Simulation summary

* LuAuGe in P63mc: r²SCAN signed spin polarisation of the current (majority +, minority −) 0.0 %, minimum plasma energy ħω_p over all directions 0.97 eV, maximum plasma frequency over all directions 1.47 eV, ρλ product 123.4 10⁻¹⁶ Ω m², resistivity times electron mean free path along the axis where the product is smallest 103.7 10⁻¹⁶ Ω m², ρ × λ (worst-case axis) 198.5 10⁻¹⁶ Ω m²
* InGaO3 in R3m: HSE theoretical min. direct gap 3.34 eV, density 6.73 g/cm^3, energy above the convex hull of competing phases 14 meV/atom [observed: InGaO3 (β-Ga2O3 type, C2/m): band gap = 3.3 eV (approximate)]
* RbSrPSe<sub>2</sub>S<sub>2</sub> in Pnma, orthorhombic: r²SCAN+rVV10 volume per atom 27.7 Å^3/atom
* TiRuSn in F-43m, cubic: GGA-PBE theoretical E<sub>gap</sub> 0.00 eV
* InGaS<sub>2</sub> in R3m, rhombohedral: rev-vdW-DF2 ΔH<sub>f</sub> -0.58 eV atom⁻¹
* Rb<sub>2</sub>TiO<sub>3</sub> in Cmcm, orthorhombic, gap: HSE06, wavelength: 589, thickness: 500: r²SCAN with independent particles and HSE06's gap, at 589 nm refractive index at 589 nm (for photon energies below the direct gap) 1.83, birefringence Δn at 589 nm for a photon energy below the direct gap 0.064
* KGdS<sub>4</sub> in P4/nbm, tetragonal: r²SCAN volume per atom 23.6 Å^3/atom
* GaAl<sub>3</sub>O<sub>6</sub> in Pna2<sub>1</sub>, orthorhombic, spin-unpolarized: r²SCAN E<sub>coh</sub> per atom 6.03 eV atom⁻¹
* Ca<sub>3</sub>PbTi<sub>4</sub>O<sub>12</sub> in Pm, monoclinic: r²SCAN+rVV10 magnetic moment 0.00 Bohr magnetons per atom
* In<sub>4</sub>As<sub>2</sub>Se<sub>3</sub> in Imm2, orthorhombic: r²SCANh volume per atom 29.8 Å^3/atom
* Mg(SCN)<sub>2</sub> in P2<sub>1</sub>/c, monoclinic: r²SCAN high-frequency dielectric constant 3.36, wavenumber of the lowest optical phonon at the Γ point 43 cm⁻¹, maximum zone-center phonon frequency with LO-TO splitting 2127 cm⁻¹
* cubic Laves phase LaAl<sub>2</sub> in Fd-3m, cubic: GGA-PBEsol magnetic moment 0.00 Bohr magnetons per atom
* LiYRh<sub>4</sub>H in F-43m, cubic: GGA-PBEsol ΔH<sub>f</sub> -0.28 eV atom⁻¹
* TlDyP<sub>2</sub>Se<sub>6</sub> in P2<sub>1</sub>, monoclinic: r²SCAN+rVV10 (remark: 4f moments left out) magnetic moment 0.00 Bohr magnetons per atom
* YOBr in P4/nmm, tetragonal: optB86b-vdW magnetic moment 0.00 Bohr magnetons per atom
* Cd<sub>2</sub>(AsO<sub>4</sub>)F in C2/c, monoclinic: r²SCAN with independent particles and HSE06's gap, at 589 nm birefringence Δn at 589 nm for a photon energy below the direct gap 0.021, refractive index at 589 nm (for photon energies below the direct gap) 1.78
* TlTaF<sub>6</sub> in R-3, rhombohedral: HSE theoretical E<sub>gap</sub> 6.90 eV
* Be<sub>5</sub>CN<sub>2</sub> in I-4m2, tetragonal: r²SCAN volume per atom 6.8 Å^3/atom
* V<sub>2</sub>BeC<sub>2</sub> in R-3m, rhombohedral: r²SCAN density 5.08 g/cm^3, energy above the convex hull of competing phases 56 meV/atom, E<sub>coh</sub> per atom 6.17 eV atom⁻¹, density of states at the Fermi level 0.25 per eV per atom
* NaLi<sub>3</sub>Ge<sub>2</sub> in Pnma, orthorhombic: r²SCAN volume per atom 18.1 Å^3/atom
* SnSO<sub>4</sub> in P2<sub>1</sub>/m, monoclinic: r²SCAN volume per atom 15.2 Å^3/atom [observed: SnSO4 (Pnma): volume = 13.87 Å³/atom (diffraction)]
* NaCdSb in P6<sub>3</sub>mc, hexagonal: HSE theoretical min. direct gap 0.43 eV
* Li<sub>5</sub>Ir<sub>2</sub>AlSi<sub>2</sub> in R-3m, rhombohedral: GGA-PBE volume per atom 14.4 Å^3/atom
* RbNaO in P4/nmm, tetragonal: r²SCAN density 3.88 g/cm^3, energy above the convex hull of competing phases -6 meV/atom, E<sub>coh</sub> per atom 2.77 eV atom⁻¹